Calculated properties

RPBE predicts that K<sub>4</sub>Si<sub>23</sub> (Pm-3n, cubic) has an energy of formation of 0.0 eV per atom.
MS2 gives bismuthinite (bismuth sulfide) an energy of formation of -0.4 eV per atom. Experimentally, it has a formation enthalpy of -143 kJ/mol (298 K).
MS2 gives Co<sub>2</sub>VGa (Fm-3m, cubic) an energy of formation of -0.4 eV per atom. Measurements on it find a formation enthalpy of -113 kJ/mol, or -0.294 eV per atom (at 298 K, by direct synthesis calorimetry).
optB88-vdW predicts that Bi4GeTe7 (P-3m1) has an energy of formation of -0.2 eV per atom. As measured, it has a formation enthalpy of -231.7 kJ/mol (powder, 298 K, EMF of concentration cells).
BLYP predicts that post-perovskite CaPtO<sub>3</sub> has an energy of formation of -1.7 eV per atom.
revPBE gives orthorhombic CaCl2 (Pnnm) an energy of formation of -2.4 eV per atom. As measured, CaCl2 (Pnnm) has a formation enthalpy of -795.7 kJ/mol (298 K, experimental value from the JANAF tables).
DFT (r2SCAN) predicts that PdSn2 (I41/acd) has an energy of formation of -0.3 eV per atom. Experiment gives it a formation enthalpy of -150 kJ/mol (at 300 K, by direct drop calorimetry).
BEEF-vdW gives pyrochlore yttrium dititanate an energy of formation of -3.4 eV per atom. In the lab, it shows a formation enthalpy of -3874 kJ/mol (298 K).
r2SCAN+rVV10 gives orthorhombic calcium zirconate (Pnma, orthorhombic) an energy of formation of -3.7 eV per atom. Measurements on it find a formation enthalpy of -1766.9 kJ/mol (perovskite, 298.15 K).
r2SCAN+D4 predicts that HgCr<sub>2</sub>Se<sub>4</sub> (mercury chromium selenide) (Fd-3m, cubic) has an energy of formation of -0.7 eV per atom.
r2SCANh predicts that ZrGeTe<sub>4</sub> (Cmc2<sub>1</sub>, orthorhombic) has an energy of formation of -0.6 eV per atom.
BEEF-vdW, with its ensemble's spread gives C40 tantalum disilicide an energy of formation of -0.5 eV per atom. When it is measured, the formation enthalpy is -27.9 kcal/mol (298 K).